r2SCAN+D3(BJ) run on CSe2 (Cmce) finished: atomic volume = 28.9 Å3/atom
AM05 run on iron aluminum oxide Fe6Al2O (Fm-3m), parallel (FM) spin order finished: atomic volume = 10.6 Å3/atom
PET-OMat-S+D3(BJ) (machine-learned potential) run on TiSnS2Se2 (P-3m1) finished: atomic volume = 22.0 Å3/atom
r2SCAN run on titanium cobalt silicide TiCo6Si5 (Cmmm), P = 6 GPa finished: atomic volume = 10.6 Å3/atom
HSE06 run on SrZrO3 (Pnma) finished: atomic volume = 13.8 Å3/atom; vs experimental value: volume 13.79 Å³/atom (diffraction)
SevenNet-l3i5 (machine-learned potential) run on double perovskite WCdBa2O6 (Fm-3m), P = 12 GPa finished: atomic volume = 14.1 Å3/atom
CHGNet 0.3.0 (machine-learned potential) run on indium hafnium titanium nitride InHfTi2N4 (P2/m) finished: atomic volume = 11.0 Å3/atom
r2SCAN run on copper tantalum vanadium telluride Cu6TaVTe8 (P-4m2), (110) in-plane biaxial strain of +2% finished: atomic volume = 26.9 Å3/atom